Calculated properties

crystal; space group; method; bulk modulus calculated with the HSE06 hybrid functional [GPa]; shear modulus (HSE06) [GPa]; Young's modulus E from the HSE06 hybrid functional [GPa]; expt.
Li4ZnGa2; R-3m; DFT-HSE06; 41; 35; 83; -
Li3Ag2F4; R-3m; DFT-HSE06; 77; 32; 85; -
LiN3; C2/m; DFT-HSE06; 35; 14; 36; bulk modulus = 19.1 GPa (equation of state)
NaDyF4; P3; DFT-HSE06; 82; 44; 111; -